Computed values

r²SCAN run on LiDyTi₂O₆ (R3, #146) finished: ε(0) = 40.0
r²SCAN+rVV10 run on antiperovskite Mg₃AsN (Pm3̄m, #221) finished: ε(0) = 29.3
HSE06 run on cubic cesium antimonide finished: ε(0) = 21.0
r²SCAN run on scheelite holmium orthovanadate finished: ε(0) = 15.4 [measured: HoVO4 (I41/amd): static permittivity = 13.3 (polycrystal, microwave dielectric measurement)]
r²SCAN+rVV10 run on InAl3As4 (P-43m) finished: ε(0) = 11.1
r²SCAN+rVV10 run on LiScTe₂ (P3m1, #156) finished: ε(0) = 14.8
r²SCAN run on TlLuSi₂O₇ (C2, #5) finished: ε(0) = 9.9
r²SCAN run on CaBeBr₄ (Cmcm, #63) finished: ε(0) = 6.7
r²SCAN+rVV10 run on Pb₂SnF₆ (Pcc2, #27) finished: ε(0) = 26.9
r²SCAN run on MgBe₂N₂ (P3̄m1, #164) finished: ε(0) = 11.6
r²SCAN run on spinel magnesium scandium sulfide finished: ε(0) = 13.9
r²SCAN run on Li₂Mg₂TeO₆ (C2/m, #12) finished: ε(0) = 11.7
PBEsol run on Bi₂ZnPdO₆ (P2₁/c, #14) finished: ε(0) = 37.9
HSE06 run on LiAuSe (Cmcm, #63) finished: ε(0) = 8.6
r²SCAN+rVV10 run on K2Ni3Te4 (Fmmm) finished: ε(0) = 13.1
r²SCAN run on KNa₃(SO₄)₂ (P3̄, #147) finished: ε(0) = 6.1
r²SCAN run on GeSi₂O₆ (C2, #5) finished: ε(0) = 4.9
r²SCAN run on wolframite indium tantalate finished: ε(0) = 17.0
r²SCAN+rVV10 run on SnGeTe2 (R3m) finished: ε(0) = 160.5
r²SCAN run on PtGeSe (P213) finished: ε(0) = 25.8
r²SCAN run on CsBiGe2O6 (Pm) finished: ε(0) = 9.1
r²SCAN run on potassium iodate (P1, #1) finished: ε(0) = 7.5 [measured: KIO3 (monoclinic, P21/m): static permittivity = 16.9 (at 2 MHz)]
HSE06 run on CaO2 (Pnma) finished: ε(0) = 10.8
r²SCAN run on NaB₅C (I4/mmm, #139) finished: ε(0) = 8.8